First-principles data

In4Ga4As3P5 [Amm2] / revTPSS / electron band mass: 0.05 m₀
HfZrO4 [P21/c] / PBE / average volume per atom: 13.0 A^3/atom
2H-SnS2, two-dimensional (2D) nanosheet, 1-layer slab / PBE0@PBE / theoretical VBM–CBM gap: 3.00 eV; vs experimental value: SnS2 (P-3m1): band gap = 2.27 eV (monolayer)
V4Fe4BiSb3 [P-43m] / SevenNet-0 (machine-learned potential) / average volume per atom: 16.7 A^3/atom
CuInO2 [P3m1], (11-20) surface, 3.5 Å film / PBE / average distance from each atom to its closest neighbor: 1.967 Å / film thickness measured between the outermost atomic centers: 2.231 Å / smallest interatomic separation: 1.893 Å
NbAlN2 [P-3m1] / LDA / density of states within about 0.2 eV of the Fermi energy: 0.278 states/eV per atom
AlOCl [Pmmn], P on the O site, sublattice concentration 1/8 / r²SCAN+D3(BJ) (remark: doubtful) / ΔE_sub: 9.42 eV
WN [P63mc] / PBEsol / average volume per atom: 11.6 A^3/atom; vs experimental value: WN (P-6m2): volume = 10.23 Å³/atom (diffraction)